Calculated properties

Crystal, Space group, Functional, Mean atomic volume [A^3/atom], experiment
K₈Sr₈BiV₇O₃₂, "P1, triclinic", r2SCAN, 15.8, -
CaYO₂, "P4/nmm, tetragonal", r2SCAN, 13.7, -
LaCoSn₂, "Cmcm, orthorhombic", r2SCAN, 23.9, -
SrRh, "Cmcm, orthorhombic", r2SCAN, 27.6, -
NbWC₂, "P6₃/mmc, hexagonal", r2SCAN, 10.9, -
V₃W₁₃SnSb, "I4mm, tetragonal", r2SCAN, 16.5, -
NaAgBeSiS4, Pc, r2SCAN, 19.9, -
Sc4SiN3, P63/mmc, r2SCAN+rVV10, 13.1, -
Mo3MnSi8, C2/m, r2SCAN, 13.0, -
α-LiFeO2-type lithium indium oxide, -, HSE06, 10.9, -
Zn2Ga2S5, P1, r2SCAN, 20.8, -
rubidium hydroxide (RbOH), "Cmc2₁, orthorhombic", r2SCAN, 15.7, -
MgSc7In23TcS48, R3, r2SCAN, 21.9, -
La2ZnO4, Cmce, r2SCAN, 14.1, -
K₂PdSi₅S₁₂, "I4/mcm, tetragonal", r2SCAN, 27.6, -
KBaInP2, Pbcm, r2SCAN+rVV10, 30.7, -
HfNbO4, P21212, r2SCAN, 12.1, -
YCu₃Se₃, "Pnma, orthorhombic", HSE06+D3, 18.6, -
monoclinic LaTaO4, P21/c, r2SCAN, 13.7, volume = 13.63 Å³/atom (diffraction)
CaTh₂N₃F, "Cmcm, orthorhombic", r2SCAN+rVV10, 17.1, -
Ni12Ga4N3, Im-3m, r2SCAN, 10.6, -
SrIrSb, Pnma, r2SCAN+rVV10, 23.1, -
Mg₆PdTe₃₅O₇₈, "P1, triclinic", r2SCAN, 14.3, -
SrAg2SiS4, I222, r2SCAN+rVV10, 21.6, -
Zn₂GaO₂N, "Cmc2₁, orthorhombic", HSE06, 11.8, -
InGaN2, R3m, HSE06, 13.4, -
MgBr₄Cl₅, "P1, triclinic", r2SCAN+rVV10, 26.4, -
Ta₁₂Nb₃Hg₃N₇, "P-31m, trigonal", r2SCAN, 14.4, -
yttrium oxytelluride (Y₂O₂Te), "P-3m1, trigonal", r2SCAN+rVV10, 18.9, -
CaHf₇O₁₅, "P1, triclinic", r2SCAN, 11.7, -
Zr₃N₂, "Fddd, orthorhombic", r2SCAN, 14.6, -
Sn2TeSe, P21/c, r2SCAN+rVV10, 29.9, -